Q: What does r²SCAN give for sodium bromide(0001) (P6_3/mmc)?
A: The E_vac − E_VBM is 6.8 eV.

Q: What does HSE give for chalcopyrite CuBS2?
A: The calculated Eg (direct) is 2.74 eV.
In experiments on CuBS2 (I-42d), the optical gap is 3.61 eV (at an unstated temperature, by diffuse reflectance, on a powder).

Task: estimate the r²SCAN result for zircon-type gadolinium vanadate.
Answer: volume 14 A^3/atom
As measured, it has a volume of 13.86 Å³/atom (293 K, diffraction).

Task: estimate the r2SCAN+DMFT at 600 K with a fixed double counting result for Fe2MnAl (I4/mmm).
Answer: spectral weight on magnetic ions normalised to the total at the poorer edge of the DMFT energy gap, assigned 0 if there is no gap or a broad band sets it 0.00 %

Task: estimate the r²SCAN result for the (130) surface of SrMoO3 (Imma).
Answer: surface energy 1.4 J m-2

Q: What does r²SCAN give for SnNiTm (Pnma)?
A: The K0 is 103 GPa.

Q: What does r²SCAN give for Sr3MnTiO7 (Cmcm)?
A: The E_f is -3.1 eV/atom.

Task: estimate the r²SCAN result for WVO4(110) (Pbcn).
Answer: work function φ 4.8 eV

Task: estimate the r²SCAN result for OsReTa2 (Fm-3m).
Answer: total magnetic moment per atom 0.0 μB per atom

Task: estimate the HSE result for manganese metasilicate (C2/c).
Answer: largest atom-resolved magnetic moment 4.24 μ_B, magnetic polarization J 0.00 T and ferromagnetic stabilization energy relative to the lowest competing magnetic order -23 meV per magnetic atom

Q: What does HSE give for Y2La2SrO7 (Cmc2_1)?
A: The calculated Eg (direct) is 5.84 eV, the mass density is 5.64 g/cm³ and the energy relative to competing phases is 37 meV atom⁻¹.

Q: What does r²SCAN give for Y3Ni2Cu9 (Immm)?
A: The G is 40 GPa and the modulus of elasticity is 108 GPa.

Task: estimate the HSE result for MgGeTeO6 (P-31c).
Answer: calculated Eg (direct) 4.83 eV and calculated band gap in the presence of spin-orbit coupling 4.73 eV

Task: estimate the r²SCAN result for delafossite silver aluminum oxide (R-3m).
Answer: E_f -2.2 eV/atom

Q: What does r²SCAN give for Ti2NbZn (F-43m)?
A: The volume is 17 A^3/atom.

Task: estimate the r²SCAN result for Zn2SrN2 (P-3m1).
Answer: mass density 6.10 g/cm³, energy relative to competing phases -5 meV atom⁻¹ and cohesion energy 3.29 eV/atom

Task: estimate the r²SCAN result for Tc2ThSi2 (I4/mmm).
Answer: calculated band-gap energy 0.0 eV

Task: estimate the r²SCAN result for Co3Fe13(110) (P4/mmm).
Answer: surface energy 2.6 J m-2

Q: What does r2SCAN+DMFT at 600 K with a fixed double counting, paramagnetic give for PdCo7 (P-6m2)?
A: The gap in the paramagnetic DMFT spectral function is 0.0 eV, the instantaneous local moment from dynamical mean-field theory is 1.61 μ_B and the long-time local moment from DMFT is 0.81 μ_B.

Q: What does r²SCAN give for BaKBr3 (R-3)?
A: The E_f is -2.3 eV/atom.

Q: What does r²SCAN give for KSbO2 (C2/c)?
A: The E_f is -1.7 eV/atom.

Task: estimate the r2SCAN+U result for Fe7Si4O16 (P21/c).
Answer: mass density 4.25 g/cm³ and energy relative to competing phases 19 meV atom⁻¹

Task: estimate the PBEsol+DMFT at 600 K, paramagnetic result for MoHf2O6 (P-1).
Answer: maximum DMFT instantaneous local moment √⟨m_z²⟩ 2.19 μ_B, largest dynamically screened local magnetic moment along a single axis in the paramagnetic phase (DMFT) 1.83 μ_B and DMFT band gap in the paramagnetic phase 0.57 eV

Task: estimate the r²SCAN result for quartz (silicon dioxide) (P3_221).
Answer: G 44 GPa and modulus of elasticity 96 GPa
In the lab, SiO2 (P3221) shows a shear modulus of 45 GPa (quartz, isotropic polycrystalline average) and a Young's modulus of 76 GPa (quartz, single crystal, whisker, tensile along whisker axis).